Computed values

YScCo4B4 [P4/mmm], neutral V_{Sc}, vs. pure elements, 40 atoms/cell by DFT (r2SCAN) => E_form 4.80 eV
MgSiN2 [R3m], (11-20) facet, 6.2 Å thick film by SevenNet-0 (machine-learned potential) => specific surface energy 1.05 J m⁻²
Sn2S3Se [Cm], sheet, thickness of 2 layers by DFT (LDA) => electron band mass 0.35 m0
Cs2CdCl3F [I4mm] by DFT (LDA) => directionally averaged hole effective mass (harmonic mean) 0.935 m0
demicheleite-(Br) (BiSBr), Sn_{Bi}, substitution level 1/8 by PBE+D3(BJ) => energy of substitution 0.65 eV
stishovite (SiO2) by DFT (PBE) => theoretical Eg^dir 5.712 eV [observed: optical gap = 8.75 eV (single crystal, 290 K, optical absorption threshold)]
TiSi3O8 [Immm] by PBE0 => theoretical bandgap energy 4.41 eV
Mg2PBr [R3m], (11-20) facet, 8.5 Å thick film by DFT (PBE) => theoretical bandgap energy 1.19 eV
Y2AlSnGe2, (100) film, film thickness ~10 Å, plane indexed on the ordered lattice, La replacing the outermost Y atoms by DFT (PBE) => mean nearest-neighbour distance 2.897 Å, separation of the outermost nuclei along the surface normal 8.909 Å, shortest interatomic distance between a substituted site and the remainder of the film 2.973 Å
Ge5SiC2 [P3m1], Ga substituting for Ge (next to 3 Ge and 1 Si), 1 in 20 by GFN1-xTB (tight binding) => density of states within about 0.4 eV of the Fermi energy 0.132 states/eV per atom
YNi2B2C [I4/mmm], (1 0 0) facet, 3.5 Å thick film by MACE-MPA-0 (machine-learned potential) => specific surface energy 1.93 J m⁻²
K9Te3H2F [P-3m1] by DFT (PBEsol) => directionally averaged hole effective mass (harmonic mean) 0.895 m0, formation energy referenced to the Pm-3m phases of K3TeF and K3TeH 0.004 meV/atom
Ti [Fm-3m], (0 0 1) facet, 10.3 Å thick film by DFT (r2SCAN) => density of states within about 0.2 eV of the Fermi energy 1.865 states/eV per atom
Cd5S2Se2Te [Imm2] by DFT (PBEsol) (remark: without LO-TO splitting) => highest Γ-point phonon frequency 272 cm^-1
zinc-blende MgSe [F-43m] by DFT (r2SCAN) => lattice parameter along the a axis 5.939 Å, mass density 3.275 g/cm³, mean nearest-neighbour distance 2.572 Å, shortest interatomic distance d_min 2.572 Å [observed: MgSe (phase not stated): density = 4.268 g/cm³]
Mg2CdZnO4 [P3m1], (11-20) facet, 6.6 Å thick film by hybrid DFT (HSE06) => VBM depth below vacuum 6.72 eV
InGaAlAs3 [P3m1], (11-20) surface, 6.2 Å film by HSE06@PBE => VBM depth below vacuum 5.52 eV
CdZn2O3 [Cmc2_1], neutral Cd_{i}, 24 atoms per supercell by HSE06@PBE => theoretical largest energy gap near the Fermi level 0.908 eV, theoretical energy gap between occupied and unoccupied states 0.908 eV
GeSi2C2Sn [P3m1], neutral Si_{Ge} (site 2 of 2), vs. pure elements, 36 atoms/cell by DFT (PBE) => E_form -0.30 eV
Hf3Ti2Se6Te4 [P3m1], neutral V_{Hf} (site 3 of 3), 45 atoms per supercell by PBE+D3(BJ) => avg. 1NN radial relaxation around the defect (+ outward, − inward) 0.262 Å, largest displacement of a host atom 0.741 Å
HfTiN2 [Pmmn] by MACE-MPA-0 (machine-learned potential) => lowest zone-center optical phonon frequency (negative if imaginary) 131.7 cm^-1
HfZrSe2Te2 [Pm], sheet, layer count 1 by PBE+D3(BJ) => WF 4.81 eV
GaAlO3 [R-3], Sn_{Al}, substitution level 1/8 by DFT (LDA) (remark: doubtful: it includes the strain energy of another functional's geometry) => energy of substitution 6.77 eV
ZrCl3 [P6_3/mcm], neutral Zr_{i}, 24 atoms per supercell by PBE+D3(BJ) => density of states within about 0.4 eV of the Fermi energy 0.494 states/eV per atom
Ba4TiNbSn2O12 [I4/mmm] by DFT (PBEsol) => mass density 6.730 g/cm³, mean nearest-neighbour distance 2.186 Å, lattice parameter along the a axis 5.809 Å, c 16.37 Å, average distance between Ti and its 6 nearest neighbours 2.023 Å, average distance between Nb and its 6 nearest neighbours 2.020 Å
Sn3SeTe2 [C2/m] by DFT (LDA) => volume 28.8 Å³ per atom
Mg3ZnO4 [C2/m], (0 1 0) facet, 6.0 Å thick film by PBE+D3(BJ) => CBM depth below vacuum 3.42 eV
Zn2GaAl2InO8 [C2/m] by MS2 (remark: doubtful: it includes the strain energy of another functional's geometry) => formation energy referenced to the R-3m phases of Zn2GaAl3O8 and Zn2GaIn3O8 30.55 meV/atom
SnS [Pnma], (1 1 0) facet, 5.6 Å thick film by WC => CBM depth below vacuum 4.16 eV [observed: SnS (Pnma): electron affinity = 3.65 eV (single crystal, 300 K, XPS and IPES)]
HfTa4Nb2C7 [R3m] by optB88-vdW => density of states within about 0.4 eV of the Fermi energy 0.304 states/eV per atom
Sr2MgReO6 [Fm-3m], neutral V_{Mg}, 40 atoms per supercell by DFT (r2SCAN) (remark: doubtful) => density of states within about 0.4 eV of the Fermi energy 0.161 states/eV per atom, spin polarization near the Fermi level 69.53 %, total spin moment per cell 1.998 Bohr magnetons, maximum atom-resolved spin moment 0.228 Bohr magnetons
Fe3CoF8 [Cmmm] by DFT (PBEsol) => lattice parameter along the a axis 6.579 Å, b lattice parameter 6.635 Å, c 6.439 Å